Simulation summary

compound  space group  system  functional  remark  result  lab value
tetragonal ordered Hf0.25Ti0.75N  P4/mmm, No. 123  -  DFT (PBEsol)  -  formation energy per atom -1.87 eV/atom  -
YSc4GaN6  Cm  +1% biaxial strain in the (100) plane, other dimensions held  PET-OMat-S (machine-learned potential)  -  strain energy per atom 3.167 meV/atom; mean biaxial stress (tension positive) 4.203 GPa  -
triclinic LiMnO2  P-1, No. 2  -4.5% biaxial strain in the (001) plane  DFT (PBE)  -  theoretical band gap E_g 0.87 eV  -
orthorhombic Ta2O5  Cmmm, No. 65  started as Cmmm  GLLB-SC  -  theoretical band gap E_g 4.45 eV  Ta2O5 (phase not stated): band gap = 4.2 eV (300 K)
Pd  -  -  DFT (PBEsol)  -  atomic volume 14.5 Å³ per atom  volume = 14.75 Å³/atom (diffraction)
monoclinic Al8Te2Se3S3  Cm, No. 8  -1.5% biaxial strain in the (100) plane  PBE0@PBE  -  theoretical band gap E_g 2.36 eV  -
monoclinic YLuTa2O8  P2, No. 3  -  DFT (PBE)  -  conduction-band effective mass 2.64 m_e  -
monoclinic In2Al3SbAs4  Cm, No. 8  -  DFT-LDA  doubtful: the gap is so narrow that the bands may be crossed or inverted  theoretical band gap E_g 0.07 eV  -
monoclinic ordered Ga1.5Al0.5O3  Cm, No. 8  +2.4% uniaxial strain along [100]  CHGNet 0.3.0 (machine-learned potential)  -  atomic volume 10.6 Å³ per atom  -
Hf2ZrS6  -  sheet  DFT (PBEsol)  -  ionisation energy 6.31 eV  -
KAuS5  Ibam  -  DFT (PBE)  -  a 8.979 Å; b-axis length 11.03 Å; unit-cell edge length c 15.72 Å; density 3.382 g/cm³; avg. NN distance r_NN 2.304 Å; min. Au–1NN distance 2.320 Å  a = 8.293, b = 10.746, c = 15.449 Å (diffraction, on the paper's own axes)
orthorhombic Ba3ZrTi2O9  Pmm2, No. 25  +3.38% shear strain between [100] and [010]  r2SCAN meta-GGA  doubtful: the cell may not be fully relaxed  conduction-band effective mass 0.81 m_e  -